First-principles data

According to HSE06+D3(BJ), triclinic Au2AsPSe8 [P1] has a computed E_gap of 1.51 eV.
According to HSE, rhombohedral tungsten gallium carbide (W2GaC) [R3m] ((0001)-plane biaxial strain: +2.4%, cell clamped out of plane) has a computed E_gap of 0.00 eV.
At the N12-SX level, BaMg3C4N8 [R-3m] shows a computed E_gap of 4.53 eV.
According to DD-RSH-CAM, rhombohedral ordered Cd0.75Zn0.25Se [R3m] has a computed E_gap of 2.09 eV.
At the evGW@r²SCAN level, rhombohedral potassium iridium sulfide (KIrS2) [R3m] (under uniaxial strain of +3% in the [0001] direction) shows a computed E_gap of 2.28 eV.
According to r²SCAN+rVV10, orthorhombic Ga3AlP2Sb2 [Cmm2] has a computed E_gap of 0.56 eV.
According to vdW-DF, hexagonal dimanganese nitride (Mn2N) [P63/mmc] (ε_biax = +3.6% in the (0001) plane) has a computed E_gap of 0.00 eV.
At the GGA-PBEsol level, trigonal beryllium zinc sulfide (BeZnS2) [P3m1] (under uniaxial strain of -3% in the [1-100] direction) shows a computed E_gap of 2.61 eV.
At the DSH level, rhombohedral magnesium cadmium zinc sulfide (MgCdZn2S4) [R3m] shows a computed E_gap of 3.61 eV.
At the SCAN level, tetragonal silver lithium indium selenide (AgLiIn2Se4) [I-4] shows a computed E_gap of 1.20 eV.
According to HSE, SiS2 [Pna21] has a computed E_gap of 4.19 eV.
At the evGW0@r²SCAN level, half-Heusler TiPtGe (ε_biax = -1.5% in the (110) plane) shows a computed E_gap of 1.33 eV.
According to DD-r²SCANH, orthorhombic LaYO2BrI [Imm2] has a computed E_gap of 5.56 eV.
According to GAM, Ag2CuPSe4 [I-4] has a computed E_gap of 0.50 eV.
Experiment gives ZnSe (P63mc) a band gap of 2.8 eV (wurtzite, 0 K, direct). According to optB86b-vdW+U, wurtzite zinc(II) selenide [P63mc] has a computed E_gap of 1.64 eV.
At the r²SCAN+D3(BJ) level, tetragonal phosphonium bromide (PH4Br) [P4/nmm] (+1.5% shear deformation between [100] and [001]) shows a computed E_gap of 4.62 eV.
At the WC level, cubic titanium magnesium carbide (Ti3MgC) [Pm-3m] (using the Ti3AlC cell parameters) shows a computed E_gap of 0.00 eV.
At the HSE level, monoclinic RbTlTeSe4 [Cm] (using the KTlTeSe4 cell parameters) shows a computed E_gap of 1.33 eV.
According to LDA, tetragonal Ca2SnGeAs4 [I-4] has a computed E_gap of 0.60 eV.
At the LDA level, orthorhombic Hg2Pb2TeSe3 [Fmm2] (remark: doubtful: the gap is so narrow that the bands may be crossed or inverted) shows a computed E_gap of 0.06 eV.
According to HISS, tetragonal intermetallic AgGaSn2 [P4/mmm] has a computed E_gap of 0.00 eV.
According to HSE12, tetragonal intermetallic V2Ru3Zn [P4/mmm] has a computed E_gap of 0.00 eV.
Measurements on unstrained La4Ti3O12 (R-3) find a band gap of 3.95 eV (powder, diffuse reflectance onset). According to PBEsol+U, rhombohedral lanthanum titanium oxide (La4Ti3O12) [R-3] ((0001)-plane biaxial strain: +2.25%, cell clamped out of plane) has a computed E_gap of 3.15 eV.
According to HSE, tetragonal intermetallic Zr4TiAg [P4/mmm] has a computed E_gap of 0.00 eV.